First-principles data

Q: What does PBE give for Sb10Te3 (space group R-3m) (-1.5% (0001) biaxial strain)?
A: The density of electronic states g(E) within roughly 0.4 eV on either side of the Fermi level is 0.208 states/eV per atom.

Task: estimate the HSE06 result for Cd2SSe3Sn2 (space group R3m) (+2% (10-10) biaxial strain).
Answer: calculated smallest direct gap 0.801 eV

Task: estimate the PBEsol result for diplatinum silicide (space group Pnma).
Answer: density of electronic states g(E) within roughly 0.4 eV on either side of the Fermi level 0.159 states/eV per atom

Task: estimate the MACE-MPA-0 (machine-learned potential) result for ordered In0.5Ga0.5P (space group P3m1).
Answer: ΔHf -0.30 eV atom⁻¹

Q: What does PBEsol give for Rh3Ru5 (space group Im-3m) (at the lattice parameters of Ru5Ni3)?
A: The density of electronic states g(E) within roughly 0.2 eV on either side of the Fermi level is 1.760 states/eV per atom, the near-EF spin polarization is -2.70 % and the maximum site-projected spin moment is 0.179 μ_B.

Task: estimate the LDA result for MnCrAl2 (space group Fm-3m) (on the lattice of MnCrGa2).
Answer: wavenumber of the lowest-lying optical phonon at the Brillouin zone centre (negative if imaginary) 226.7 cm^-1

Task: estimate the PBE result for Ca3F8Pb (space group Cmmm) (under biaxial strain of +3% in the (001) plane, other dimensions fixed).
Answer: avg. NN distance rNN 2.448 Å, shortest center-to-vertex distance in the Pb coordination polyhedron 2.563 Å and distance from Pb to its farthest first-shell neighbor 2.602 Å

Q: What does PET-OMAD-S (machine-learned potential) give for BaS3Ta (space group P63/mmc)?
A: The bulk modulus B0 is 52 GPa.

Q: What does r²SCAN give for zinc-blende mercuric sulfide?
A: The V/N is 26.1 A^3/atom.
Experimentally, it has a volume of 25.05 Å³/atom (diffraction).

Q: What does r²SCAN give for vacancy-ordered double perovskite cesium tin(IV) chloride?
A: The unit-cell edge length a is 10.48 Å, the ρ is 3.446 g/cm³ and the avg. NN distance rNN is 2.733 Å.
In the lab, it shows a = 10.37 Å (K2PtCl6 type (J1_1)).

Task: estimate the HSE06@PBE result for CO4Si (space group I41md) (under uniaxial strain of -2.4% in the [110] direction).
Answer: calculated smallest direct gap 7.152 eV

Q: What does PBEsol give for InO4ScZn (space group R3m) (+3% (0001) biaxial strain)?
A: The wavenumber of the lowest-lying optical phonon at the Brillouin zone centre (negative if imaginary) is 82.26 cm^-1, the mean electronic dielectric constant ε∞ is 4.791 and the mean long-wavelength refractive index is 2.189.

Q: What does PBE give for ordered CdSe0.25Te0.75 (space group Cc) (remark: doubtful: it includes the strain energy of another functional's geometry)?
A: The energy per atom referenced to the Cm-ordered phase with 42% unlike pairs is -1.255 meV/atom.

Task: estimate the GW (G0W0@PBE) result for rock-salt cesium hydride (space group Fm-3m).
Answer: calculated VBM–CBM gap 4.18 eV
In the lab, it shows a band gap of 4.4 eV (at zero pressure).

Task: estimate the MACE-MPA-0 (machine-learned potential) result for B2 InRh.
Answer: bulk modulus B0 142 GPa

Task: estimate the PET-OMat-S (machine-learned potential) result for Ge2Ni3PdSi2 (space group Pm) (+1.6% (100) biaxial strain).
Answer: V/N 13.8 A^3/atom

Q: What does PBE give for ordered Sc0.5In0.5N (space group R-3m) (remark: without LO-TO splitting)?
A: The highest optical phonon frequency at Γ is 564 cm^-1.

Task: estimate the WC result for PdAuAgPb (space group R-3m) (at 5 GPa).
Answer: density of electronic states g(E) within roughly 0.2 eV on either side of the Fermi level 0.328 states/eV per atom

Task: estimate the LDA result for TaWS4 (space group P2/m).
Answer: density of electronic states g(E) within roughly 0.2 eV on either side of the Fermi level 0.496 states/eV per atom

Task: estimate the HSE06@PBE result for Al8S3Se3Te2 (space group P3m1).
Answer: calculated VBM–CBM gap 1.04 eV

Task: estimate the PBE0@PBE result for hafnium germanate (space group I41/a) (10 GPa).
Answer: calculated smallest direct gap 7.403 eV

Q: What does PBE+U give for Eu3CrC3 (space group P63/m)?
A: The V/N is 20.4 A^3/atom.

Task: estimate the PET-OMat-S+D3(BJ) (machine-learned potential) result for rock-salt magnesium selenide (under uniaxial strain of +0.75% in the [110] direction).
Answer: E(ε) − E(0) 0.358 meV/atom and uniaxial stress (tension positive) 0.786 GPa

Task: estimate the LDA result for alpha-Zr (space group P63/mmc).
Answer: V/N 21.9 A^3/atom
Experiment gives Zr (P63/mmc) a volume of 23.28 Å³/atom (diffraction).

Task: estimate the PBEsol result for O3PbRuS (space group Amm2).
Answer: density of electronic states g(E) within roughly 0.2 eV on either side of the Fermi level 0.713 states/eV per atom, near-EF spin polarization -6.41 % and maximum site-projected spin moment 0.742 μ_B

Task: estimate the GW (G0W0@PBE) result for ordered Ge0.25Si0.75 (space group P3m1) (+1.5% (0001) biaxial strain).
Answer: calculated VBM–CBM gap 0.84 eV

Task: estimate the r²SCAN result for Al4Ni3Pt (space group P4/mmm) (shear strain of +1.8% between the [001] and [110] directions).
Answer: density of electronic states g(E) within roughly 0.2 eV on either side of the Fermi level 0.395 states/eV per atom, E(ε) − E(0) 1.342 meV/atom and τ 2.011 GPa

Task: estimate the MACE-MPA-0 (machine-learned potential) result for Ir2NiPtSi4 (space group Pm) (remark: without LO-TO splitting).
Answer: highest optical phonon frequency at Γ 422 cm^-1

Q: What does PBEsol give for AlIrRuTi (space group P4mm) (under uniaxial strain of -1.5% in the [001] direction)?
A: The mean lateral strain ε_lat is 0.423 %.

Task: estimate the PBEsol result for 2H-copper gallium oxide (space group P63/mmc).
Answer: V/N 10.9 A^3/atom
Measurements on CuGaO2 (R-3m) find a volume of 11.32 Å³/atom (diffraction).

Task: estimate the MS2 result for Ag3Cu2NiSn2 (space group Pmm2).
Answer: calculated VBM–CBM gap 0.00 eV

Q: What does MACE-MPA-0+D3(BJ) (machine-learned potential) give for cubic double perovskite Ba2BiO6Ta?
A: The G_VRH is 51.61 GPa, the Young's modulus (Voigt–Reuss–Hill average) is 137.8 GPa, the C11 is 259.4 GPa, the C12 is 79.30 GPa, the C44 is 34.93 GPa and the Voigt-Reuss-Hill Poisson ratio ν_VRH is 0.335.